Crystal  Space group  Method  Remark  Calculated electronic band gap [eV]  experimental value
YCrTeO6  P-31c, no. 163  HSE06 hybrid DFT  -  4.48  -
BaGeO3  P-1, no. 2  HSE06 hybrid DFT  -  5.14  -
SiS  Pnma, no. 62  optB86b-vdW  -  0.00  -
perovskite KZnF3  Pm-3m  HSE06 hybrid DFT  -  6.36  -
AgAsO4  C2/c, no. 15  DD-r²SCANH with spin-orbit coupling  -  3.34  -
MgAs4  P41212, no. 92  HSE06 hybrid DFT  -  1.45  -
open-framework Si (Si24)  Cmcm, no. 63  an optimally tuned hybrid  -  1.01  band gap = 1.29 eV (powder, optical absorption edge)
NaV3O7  Pmmn  HSE06 hybrid DFT  -  2.37  -
NaSb3O4Br2  Amm2  HSE06 hybrid DFT  -  2.43  -
HgCdO2  C2/m, no. 12  HSE06 hybrid DFT  -  1.94  -
Ag2BeGeO4  I-4, no. 82  HSE06 hybrid DFT  -  2.20  -
As2S5  P21/c  HSE06 hybrid DFT  -  2.69  As2S5 (amorphous): optical gap = 2.2 eV (optical absorption edge)
Cu2Al2TeS3  C2, no. 5  HSE06 hybrid DFT  -  2.39  -
LiNO3  R-3c  HSE06 hybrid DFT  -  5.20  -
SrZrSe3  Pnma  r²SCANh  -  0.96  -
MgIn2GeN4  Pmn21, no. 31  r²SCAN+rVV10  -  1.44  -
cristobalite-type GeO2  P41212, no. 92  HSE06 hybrid DFT  -  5.45  GeO2 (rutile, P42/mnm): band gap = 4.68 eV
InSe3  P1, no. 1  HSE06 hybrid DFT  -  1.28  -
Mg4TeS3  R3m  DD-r²SCANH with spin-orbit coupling  -  2.72  -
Lu3Au3Sb4  I-43d  HSE06 hybrid DFT  -  1.00  -
BaTm2NiO5  Pnma  r2SCAN meta-GGA  4f levels left out  1.52  -
Ra3Lu4O9  R-3, no. 148  HSE06 hybrid DFT  -  4.58  -
Ti2ON2  P1, no. 1  HSE06 hybrid DFT  -  2.14  -
CaGaP  Pnma  HSE06 hybrid DFT  -  0.00  -
AsTeSe2  P1, no. 1  HSEsol  -  1.40  -
Ga2TeSe2  I41md  rev-vdW-DF2  -  1.49  -
KCdAuSe2  Cmme, no. 67  HSE06 hybrid DFT  -  2.45  -
InSiSe3  P-31m, no. 162  HSE06 hybrid DFT  -  1.54  -
Mg2HgTe3  Cc  DD-r²SCANH with spin-orbit coupling  -  2.21  -
CuHg2BS4  I-4, no. 82  HSE06 hybrid DFT  -  1.29  -
LaMg3Ga2  P6/mmm, no. 191  r2SCAN meta-GGA  -  0.00  -
SrLa2BeO5  Pna21, no. 33  HSE06 hybrid DFT  -  5.55  -